Computed values

At the HSEsol level, a 2D form of PtSeTe (180°-twisted bilayer, Te-on-Se stacking) shows a calculated bandgap of 0.75 eV. At the r2SCAN level, CuAu-ordered Ga2SbAs ((1,1) superlattice) shows a calculated bandgap of 0.26 eV. Experiment gives GaAs0.5Sb0.5 (alloy, F-43m) a band gap of 0.81 eV. At the HSE06 level, In6PNAs4 (space group Pmm2) ((1,1) superlattice) (remark: doubtful: the step to a band edge, which was taken from another method's bands, may not hold here) shows a calculated bandgap of 0.00 eV. At the r2SCAN level, BaCaZrNbO6 (space group Cm) ((1,1) superlattice) shows a calculated bandgap of 0.00 eV. According to r2SCAN+rVV10, MnP-type PdGe has a calculated bandgap of 0.00 eV. According to r2SCAN, VGeO4 (space group Cmmm) ((1,1) superlattice) has a calculated bandgap of 0.00 eV. At the GW (G0W0@PBE) level, ferroelectric LiTaO3 shows a calculated bandgap of 5.41 eV. Experimentally, it has a band gap of 4.7 eV. According to LDA, L21 TiCo2Sn has a calculated bandgap of 0.00 eV. At the r2SCAN level, SrSeS (space group Cmmm) ((1,1) superlattice) shows a calculated bandgap of 1.23 eV. At the PBEsol level, SrTiO3 (space group P4mm) shows a calculated bandgap of 1.80 eV. In the lab, SrTiO3 (perovskite) shows a band gap of 3.2 eV (n-type anode, band-gap light photon energy). According to LDA, a 2D form of InTe (bilayer, 0° twist, Te atop Te) has a calculated bandgap of 1.26 eV. At the PBE level, In2SbAs (space group P3m1) ((4,4) superlattice) shows a calculated bandgap of 0.00 eV. In the lab, InAs0.50Sb0.50 (alloy, zinc blende, F-43m) shows a band gap of 0.11 eV (film, 5 K, magneto-infrared transmission).